{"formula": "C14 ScFe2", "case": "FM state", "experimental value": "ScFe2 (P63/mmc): a = 4.954, c = 8.104 Å (powder, energy-dispersive XRD at zero pressure)", "xc": "DFT-PBEsol", "cell parameter a [Å]": 4.823, "length of lattice vector c [Å]": 7.920, "calculated density [g/cm^3]": 6.522, "⟨d_NN⟩ [Å]": 2.543}
{"formula": "W2MoS4Se2", "sg": "P3m1", "case": "+1% uniaxial strain along [0001]", "xc": "PBE+D3(BJ)", "cell parameter a [Å]": 3.196, "length of lattice vector c [Å]": 18.60, "calculated density [g/cm^3]": 7.568, "⟨d_NN⟩ [Å]": 2.436, "minimum first-shell distance around Se [Å]": 2.528, "largest Se–ligand distance in the first coordination shell [Å]": 2.529}
{"formula": "CaMn2Zn3", "sg": "P6/mmm", "xc": "DFT-PBE", "cell parameter a [Å]": 9.298, "length of lattice vector c [Å]": 4.301}
{"formula": "TaMnRuAl", "sg": "F-43m", "case": "-1% (001) biaxial strain", "xc": "PET-OMat-S (machine-learned potential)", "atomic volume [A^3/atom]": 14.1}
{"formula": "Ti2MoWCN", "sg": "Imm2", "case": "+1.5% (001) biaxial strain", "xc": "DFT-PBE", "cell parameter a [Å]": 4.259, "b-axis length [Å]": 4.341, "length of lattice vector c [Å]": 8.335, "calculated density [g/cm^3]": 8.654, "⟨d_NN⟩ [Å]": 2.033, "minimum first-shell distance around C [Å]": 2.051}
{"formula": "WMoSe4", "case": "sheet", "xc": "revPBE", "E_vac − E_CBM [eV]": 3.72}
{"formula": "ZrGe", "sg": "Fm-3m", "xc": "DFT-PBE", "formation energy per atom [eV/atom]": -0.75}
{"formula": "Ge9Si", "sg": "R3m", "xc": "GFN1-xTB (tight binding)", "elastic stiffness coefficient c44 [GPa]": 31.11, "Poisson's ratio (Voigt–Reuss–Hill average)": 0.286, "empirically estimated Vickers hardness [GPa]": 5.216, "longitudinal sound velocity v_l (polycrystalline) [km/s]": 4.958, "polycrystalline shear wave velocity [km/s]": 2.713, "Debye temperature from elastic constants [K]": 311.7}
{"formula": "RuTiO4", "sg": "Cmmm", "xc": "optB88-vdW", "magnetic moment [Bohr magnetons per atom]": 0.15}
{"formula": "CuBS2", "sg": "R3m", "xc": "PET-OMat-S (machine-learned potential)", "atomic volume [A^3/atom]": 14.8}
{"formula": "ZnTlGaO4", "sg": "R3m", "case": "+2% uniaxial deformation along [11-20], cell otherwise fixed", "xc": "DFT-PBE", "remark": "doubtful: the gap is so narrow that the bands may be inverted", "electron effective mass [m₀]": 0.10}
{"formula": "AuAlTeSe", "sg": "Pmm2", "case": "at 2 GPa", "xc": "PBEsol+D3(BJ)", "atomic volume [A^3/atom]": 21.4}
{"formula": "BaMgCd2O4", "sg": "P4/mmm", "xc": "DFT-PBE", "formation energy per atom [eV/atom]": -1.38}
{"formula": "Bi2Se3", "sg": "Pnma", "case": "at 1.5 GPa", "experimental value": "Bi2Se3 (Pnma) at ambient pressure: volume 28.11 Å³/atom (diffraction)", "xc": "GFN1-xTB (tight binding)", "atomic volume [A^3/atom]": 24.6}
{"formula": "WVSeTe3", "sg": "P3m1", "case": "lattice fixed to that of WMoSeTe3", "xc": "rev-vdW-DF2", "largest local magnetic moment (spin contribution) [μB]": 0.792}
{"formula": "Ga2AlP3", "sg": "P3m1", "case": "under +3.6% shear between [11-20] and [1-100]", "xc": "DFT-PBE", "⟨d_NN⟩ [Å]": 2.369, "minimum first-shell distance around Al [Å]": 2.367, "largest Al–ligand distance in the first coordination shell [Å]": 2.395}
{"formula": "HfZr2CrN4", "sg": "C2/m", "xc": "DFT-r2SCAN", "magnetic moment [Bohr magnetons per atom]": 0.29}
{"formula": "Sc3BAl2N6", "sg": "Amm2", "xc": "DFT-HSE06", "calculated E_g [eV]": 1.98}
{"formula": "LuBi2O4Cl", "sg": "P4/mmm", "case": "-1.5% (001) biaxial strain", "xc": "HSE06@PBE", "calculated minimum direct band gap [eV]": 3.092}
{"formula": "γ-GaSe", "sg": "R3m", "experimental value": "GaSe (P63/mmc): volume 24.13 Å³/atom (diffraction)", "xc": "vdW-DF-cx", "atomic volume [A^3/atom]": 25.2}
{"formula": "Mg2ZrVS6", "sg": "R3", "xc": "PET-OMat-S (machine-learned potential)", "lowest zone-center optical phonon frequency (negative if imaginary) [cm⁻¹]": 92.25}
{"formula": "FePdB2", "sg": "Amm2", "xc": "DFT-PBE", "atomic volume [A^3/atom]": 9.3}
{"formula": "Ba2MnSeO6", "sg": "R-3m", "xc": "PBE+U", "formation energy per atom [eV/atom]": -2.27}
{"formula": "CaAl2ZrO6", "sg": "R32", "xc": "MACE-MPA-0 (machine-learned potential)", "lowest zone-center optical phonon frequency (negative if imaginary) [cm⁻¹]": -209.8}
{"formula": "MgZnO2", "sg": "Pmn21", "case": "-0.5% biaxial strain in the (001) plane", "xc": "PBE+D3(BJ)", "strain energy E_s [meV/atom]": 0.185, "direction-averaged in-plane stress σ_ip (positive for tension) [GPa]": -0.494}
{"formula": "ZrNbSi2", "sg": "Pmc2_1", "xc": "DFT-PBE", "calculated density [g/cm^3]": 6.020, "⟨d_NN⟩ [Å]": 2.554, "cell parameter a [Å]": 3.768, "b-axis length [Å]": 5.187, "length of lattice vector c [Å]": 6.783, "⟨d_NN⟩ (Nb site, 7-fold coordination) [Å]": 2.724}
{"formula": "PbCdSSe", "sg": "P4/mmm", "xc": "AM05", "DOS near E_F (about ±0.2 eV) [states/eV per atom]": 0.151, "Fermi velocity averaged over the Fermi surface [10⁵ m/s]": 6.653}
{"formula": "TiPdZn2", "sg": "P4/mmm", "case": "biaxially strained by +1.6% in the (100) plane, cell otherwise fixed", "xc": "MACE-MPA-0 (machine-learned potential)", "strain energy E_s [meV/atom]": 4.601, "direction-averaged in-plane stress σ_ip (positive for tension) [GPa]": 2.948}
{"formula": "GeSi5", "sg": "P2/m", "case": "at 3 GPa", "xc": "Tersoff (force field)", "lowest zone-center optical phonon frequency (negative if imaginary) [cm⁻¹]": 118.2}
{"formula": "BaSbBr", "sg": "Fmmm", "xc": "DFT-r2SCAN", "DOS near E_F (about ±0.2 eV) [states/eV per atom]": 0.644}
{"formula": "CuInSSe", "sg": "Pmm2", "experimental value": "CuInSSe (I-42d): band gap 1.25 eV (powder, diffuse reflectance)", "xc": "WC", "remark": "doubtful: the gap is so narrow that the bands may be crossed or inverted", "calculated E_g [eV]": 0.03}
{"formula": "SrCa6Cd", "sg": "P4/mmm", "case": "+0.8% (001) biaxial strain", "xc": "DFT-PBEsol", "cell parameter a [Å]": 5.660, "length of lattice vector c [Å]": 9.408, "calculated density [g/cm^3]": 2.427, "⟨d_NN⟩ [Å]": 3.576, "minimum first-shell distance around Cd [Å]": 3.462, "largest Cd–ligand distance in the first coordination shell [Å]": 3.462}